First-principles data

Task: estimate the r2SCAN result for the W_Hf defect in HfMnAu4 [P4/mmm] (1 of 4 replaced).
Answer: length of lattice vector a 3.462 angstrom, unit cell dimension c 8.738 angstrom, average distance from the impurity site to the 10 nearest atoms 2.871 angstrom and ΔV/V (per-atom volumes) -1.379 %

Task: estimate the r2SCAN result for the In_Pb defect in MgPbF6 [R-3] (1 of 4 replaced).
Answer: length of lattice vector a 5.170 angstrom, unit cell dimension c 14.23 angstrom, average distance from the impurity site to the 6 nearest atoms 2.073 angstrom and ΔV/V (per-atom volumes) -0.042 %

Task: estimate the r2SCAN result for the Zn_Co defect in Fe5Co [P-3m1] (dopant: Zn, 25%).
Answer: length of lattice vector a 2.518 angstrom, unit cell dimension c 26.24 angstrom and ΔV/V (per-atom volumes) 21.59 %

Q: What does r2SCAN+D3(BJ) give for the Ni_Mo defect in 2H-MoSe2 (1 of 8 replaced)?
A: The length of lattice vector a is 3.316 angstrom, the unit cell dimension c is 12.91 angstrom, the average distance from the impurity site to the 6 nearest atoms is 2.463 angstrom and the ΔV/V (per-atom volumes) is 0.161 %.

Q: What does r2SCAN give for Sr3InO [Pm-3m]?
A: The length of lattice vector a is 5.200 angstrom.

Task: estimate the r2SCAN result for Ga6AlP4As3 [Imm2].
Answer: length of lattice vector a 3.921 angstrom, unit cell dimension b 3.921 angstrom and unit cell dimension c 38.82 angstrom

Task: estimate the r2SCAN result for Ni8Ge [I4/mmm].
Answer: length of lattice vector a 7.402 angstrom and unit cell dimension c 3.529 angstrom

Q: What does r2SCAN give for Ga6NP2As3 [C2]?
A: The length of lattice vector a is 5.411 angstrom, the unit cell dimension b is 16.08 angstrom and the unit cell dimension c is 5.402 angstrom.

Q: What does r2SCAN give for Se substituting for N in Y2CN2O2 [P-3m1] (1 in 18)?
A: The length of lattice vector a is 3.728 angstrom, the unit cell dimension c is 8.268 angstrom, the average nearest-neighbor distance at the doped site is 1.714 angstrom and the ΔV/V (per-atom volumes) is 2.168 %.

Task: estimate the r2SCAN result for K2SiP2 [Ibam].
Answer: length of lattice vector a 6.869 angstrom, unit cell dimension b 12.98 angstrom and unit cell dimension c 6.095 angstrom
In the lab, K2SiP2 (Ibam) shows a = 6.867 Å (quoted from Eisenmann and Somer, on the paper's own axes).

Q: What does PBEsol give for TaFeCo4 [F-43m]?
A: The length of lattice vector a is 6.523 angstrom.

Q: What does r2SCAN give for the Nb_Ta defect in CrB-type TaB (dopant: Nb, 25%)?
A: The length of lattice vector a is 3.283 angstrom, the unit cell dimension b is 8.701 angstrom, the unit cell dimension c is 3.157 angstrom, the average distance from the impurity site to the 7 nearest atoms is 2.430 angstrom and the ΔV/V (per-atom volumes) is 0.416 %.